compound  symmetry  case  method  remark  result  experiment
CdZn3Se2Te2  P3m1  -  evGW0@r2SCAN  -  calculated bandgap energy 1.08 eV  -
monoclinic hafnia  -  sheared by +4.5% between the [100] and [010] axes  PBEsol  -  total energy per atom referenced to zero strain 10.12 meV atom⁻¹; shear stress 6.277 GPa  -
B2Al5As4Sb3  R3m  -  MACE-MPA-0 (machine-learned potential)  -  formation energy per atom -0.03 eV atom⁻¹  -
W-Ir-Pt compound W2IrPt  I4/mmm  -  r2SCAN  -  resistivity ρ at 300 K 16.4 μΩ cm  -
mercury zinc telluride (HgZn5Te6)  C222  -  PBEsol  -  formation energy per atom -0.35 eV atom⁻¹  -
HfSi5C6  R3  -1.5% isotropic strain within the (0001) plane  GFN1-xTB (tight binding)  -  calculated bandgap energy 1.63 eV  -
HfSnGe2O8  Imm2  -  PBEsol  -  wavenumber of the lowest-lying optical phonon at the Brillouin zone centre (negative if imaginary) 52.55 1/cm; orientationally averaged electronic relative permittivity εr,∞ 4.743; n∞ (orientational average) 2.178  -
Pd-Ag-Sn compound Pd2AgSn  P4/mmm  at the lattice parameters of Au2AgSn  PBEsol  doubtful  average Fermi velocity 6.840 10⁵ m/s  -
HfNb5N6  P-6m2  -  r2SCAN  -  formation energy per atom -1.39 eV atom⁻¹  -
Zr-Cd-Ga compound Zr6CdGa  Pm-3  -  rSCAN  -  average DOS within approximately ±0.2 eV of the Fermi level 0.540 states/eV per atom  -
indium scandium nitride (In5ScN6)  P31m  -  HSE12+SOC  -  volume 15.1 Å^3/atom  -
magnesium lanthanum hafnium oxide (MgLa2HfO6)  C2/m  -  r2SCAN  -  volumetric mass density 7.305 g/cm^3; average nearest-neighbor distance 2.124 angstrom; lattice constant a 9.870 angstrom; unit-cell parameter b 5.673 angstrom; c 5.705 angstrom; β (conventional cell) 124.9 deg  -
Cd5SSe3Te  R3m  -  PBEsol  -  volume 22.7 Å^3/atom  -
titanium tantalum aluminum carbide (TiTaAlC)  P-3m1  -  LDA+SOC  doubtful: it includes the strain energy of another functional's geometry  energy difference ΔE with respect to the P63mc phase 32.90 meV atom⁻¹  -
Hf2TaC3  I4/mmm  -  PBEsol  -  formation energy per atom -0.92 eV atom⁻¹  -
scandium gallium nitride (Sc6GaN7)  R-3  -  PET-OMat-S (machine-learned potential)  -  volume 11.3 Å^3/atom  -
Ru-Cu-Al compound Ru2CuAl  Pmmm  -  r2SCAN  -  volume 13.0 Å^3/atom  -
wurtzite gallium(III) phosphide  P6_3mc  -  HSE06  -  calculated bandgap energy 2.21 eV  GaP (P63mc): band gap = 2.19 eV (nanostructure, film, 10 K, photoluminescence excitation)
SrAg2Au2  I4/mmm  -  r2SCAN+rVV10  doubtful: it includes the strain energy of another functional's geometry  formation energy per atom -0.39 eV atom⁻¹  -
cesium potassium rubidium sulfide (Cs2KRbS2)  P-4m2  -  HSE06  -  calculated bandgap energy 2.83 eV  -
rhodium zinc boride (Rh2ZnB2)  I4/mmm  -  PBEsol  without LO-TO splitting  highest-frequency Γ mode without LO–TO splitting 688 1/cm  -
Mg2Si2PSb3  C2  -  PET-OMAD-S (machine-learned potential)  -  formation energy per atom -0.11 eV atom⁻¹  -
Co-Ir-Ag compound CoIrAg  I4mm  -  HSE06  -  average DOS within approximately ±0.2 eV of the Fermi level 0.350 states/eV per atom; spin polarisation near the Fermi level -20.84 %; maximum local spin moment 2.294 μB  -
SnPb2S2I2  C2/m  -  r2SCAN+SOC  -  hole effective mass (harmonic mean over directions) 0.278 m₀  -